Task: estimate the r²SCAN result for TiMoGaC (P63mc).
Answer: quadrupole coupling size (Mo) 0.332 MHz, highest NQR line (Mo) 0.100 MHz, field gradient Vzz (Ga) -14.1 ×10²¹ V/m², field gradient's asymmetry (Ga) 0.00, quadrupole coupling size (Ga) 58.5 MHz and highest NQR line (Ga) 29.2 MHz

Q: What does HSE give for monoclinic SrYNiTe3 (C2/m)?
A: The sizes of the largest moments within atomic spheres (Ni) is 0.94 μB.

Q: What does r2SCAN+rVV10 shifted to the HSE06 gap give for trigonal Ra3Te2Se (P-3m1)?
A: The refractive index at long wavelengths is 2.25, the electronic permittivity is 5.07, the refractive index at 589 nm is 2.42, the birefringence at long wavelengths is 0.007, the birefringence at 589 nm is 0.006 and the Abbe number is 8.3.

Task: estimate the r2SCAN+rVV10 result for monoclinic KLiCuBr3 (C2/m).
Answer: calculated band gap 2.2 eV

Q: What does r²SCAN give for monoclinic Pt2Ag2Au3 (C2/m)?
A: The mean Bader charge (Pt) is -0.20 e, the mean Bader charge (Ag) is 0.29 e and the mean Bader charge (Au) is -0.06 e.

Task: estimate the r2SCAN+U+rVV10 result for monoclinic Fe(NH3)2C2O4 (C2/c).
Answer: mean spins with what they induce (Fe) 4 μB

Q: What does r²SCAN give for orthorhombic LaIn2 (Imma)?
A: The bulk modulus is 58 GPa.

Task: estimate the r2SCAN + spin-orbit coupling result for cubic CaMgRuH6 (F-43m).
Answer: valence spin splitting 0.00 meV and conduction spin splitting 0.00 meV

Q: What does r2SCAN+rVV10 shifted to the HSE06 gap give for triclinic C24H19NO5S (P1)?
A: The onset of direct absorption at 1 per μm is 3.78 eV, the calculated onset above band gap is 0.11 eV, the onset of direct absorption at 10 per μm is 4.16 eV, the direct absorption at 589 nm is 0.00 per μm and the efficiency of an ideal solar cell 0.5 μm thick by direct absorption is 0.3 %.

Task: estimate the r²SCAN result for HfPdSb (Pnma).
Answer: interband ε2 (0.5 eV) 43, interband ε2 (0.75 eV) 27, interband ε2 (1 eV) 26, interband ε2 (1.25 eV) 23, interband ε2 (1.5 eV) 20 and interband ε2 (2 eV) 18

Q: What does r2SCAN+rVV10 give for Sn2Se3 (Cc)?
A: The electron effective mass is 0.65 electron masses.

Q: What does r2SCAN+rVV10 give for RbLiTiCl6 (P312)?
A: The electron density of states mass is 13 m_e, the effective density of conduction states at 300 K is 1.2e+21 per cm³, the distance to the next conduction band is 0.00 eV, the hole mass is 11 m_e, the hole density of states mass is 17 m_e and the effective density of valence states at 300 K is 1.7e+21 per cm³.

Task: estimate the r²SCAN result for Lu2Rh3Cd (P-3m1).
Answer: formation energy -0.8 eV per atom

Task: estimate the r2SCAN+U+rVV10 result for monoclinic MoSBr3 (C2/c).
Answer: Curie Weiss temperature -955 K

Q: What does r²SCAN give for Gd2Zr2O7 (C2/m)?
A: The elastic constant (C11) is 264 GPa, the elastic constant (C12) is 99.4 GPa, the elastic constant (C13) is 97.9 GPa, the elastic constant (C22) is 116 GPa, the elastic constant (C23) is 75.4 GPa and the elastic constant (C33) is 155 GPa.

Q: What does r²SCAN give for orthorhombic Ca5Rh2Au2 (Cmce)?
A: The interband ε2 (3 eV) is 8.8 and the interband ε2 (5 eV) is 4.0.

Q: What does r²SCAN give for tetragonal LaCoRhP2 (I-4m2)?
A: The plasma frequency is 3.40 eV, the rms Fermi velocity is 3.98 ×10⁵ m/s, the resistivity times mean free path is 18.4 ×10⁻¹⁶ Ω m², the lowest plasma frequency is 3.39 eV, the highest plasma frequency is 3.43 eV and the resistivity times mean free path along best axis is 16.9 ×10⁻¹⁶ Ω m².

Task: estimate the r²SCAN result for Ba2TaMoN5 (Cmc21).
Answer: electron mass (along a) 0.49 m_e, electron mass (along c) 8.4 m_e and electron mass (along b) 21 m_e

Q: What does r²SCAN give for orthorhombic Y4CoTe (Pnma)?
A: The electrons per atom (filled shells, Te 5p) is 4.4 and the band centre from the Fermi level (filled shells, Te 5p) is -4.29 eV.

Q: What does r2SCAN+U give for triclinic Co3PaO6 (P-1)?
A: The effective density of valence states at 300 K is 3.6e+19 per cm³, the distance to the next valence band of its spin is 0.20 eV and the distance to the valence top of the other spin is 0.43 eV.

Task: estimate the HSE result for monoclinic Ag3MnI2F6 (C2/m).
Answer: sizes of the largest moments within atomic spheres (Mn) 2.56 μB and sizes of the largest moments within atomic spheres (I) 0.22 μB

Task: estimate the r²SCAN result for Y2Mg6Zr (P6/mmm).
Answer: unscreened plasma energy of free electrons 3.90 eV, least unscreened plasma energy over polarisations 3.30 eV, lowest plasmon 12.24 eV, plasmonic quality −ε1/ε2 at 633 nm 0.54, sunlight absorbed by an opaque piece 36 % and daylight through a 10 nm film 31 %

Q: What does r²SCAN give for tetragonal YMn2Si2 (I4/mmm)?
A: The largest spin moment within a sphere is 2.37 μB.
Experiment gives YMn2Si2 (I4/mmm) an ordered moment of 2.4 μB (for Mn, 80 K, neutron powder diffraction).

Task: estimate the r²SCAN result for tetragonal ScZrRuZn (P4mm).
Answer: field gradient Vzz (Sc) -0.73 ×10²¹ V/m², field gradient's asymmetry (Sc) 0.00, quadrupole coupling size (Sc) 3.88 MHz, highest NQR line (Sc) 0.830 MHz, field gradient Vzz (Zr) 0.89 ×10²¹ V/m² and field gradient's asymmetry (Zr) 0.00

Q: What does r²SCAN give for hexagonal Zr6FeSb2 (P-62m)?
A: The states at the Fermi level is 0.64 per eV per atom.

Q: What does r²SCAN give for Rb6TeO6 (R-3)?
A: The electron density of states mass is 0.45 m_e, the effective density of conduction states at 300 K is 7.6e+18 per cm³, the distance to the next conduction band is 2.09 eV, the hole mass is 9.8 m_e, the hole density of states mass is 17 m_e and the effective density of valence states at 300 K is 1.8e+21 per cm³.

Task: estimate the r²SCAN result for monoclinic Ba3PtO6 (C2/m) (remark: elastically unstable).
Answer: elastic constant (C46) -13.4 GPa

Task: estimate the r2SCAN+U result for rhombohedral Ba4YbMn3O12 (R-3m).
Answer: sizes of spin moments (with spin-orbit coupling, Yb) 1.01 μB, sizes of spin moments (with spin-orbit coupling, Mn) 2.50 μB and net spin moment (with spin-orbit coupling) 1.11 μB per formula unit

Q: What does r²SCAN give for orthorhombic Ce2SnS5 (Pbam)?
A: The field gradient Vzz (Sn) is 3.41 ×10²¹ V/m² and the field gradient's asymmetry (Sn) is 0.17.

Q: What does r²SCAN give for tetragonal Au4Zn3Ga (I4/mmm)?
A: The volume is 16 Å³ per atom.

Task: estimate the r²SCAN result for orthorhombic Cr2CoB2 (Immm).
Answer: unscreened plasma energy of free electrons 2.47 eV, least unscreened plasma energy over polarisations 1.98 eV, lowest plasmon 10.79 eV, sunlight absorbed by an opaque piece 39 %, daylight through a 10 nm film 16 % and width of hyperbolic range 0.00 eV

Task: estimate the r²SCAN result for tetragonal V3Mn2Ru (P4/mmm).
Answer: wavelength (dip in reflectance) 480 nm and reflectance (dip in reflectance) 50 %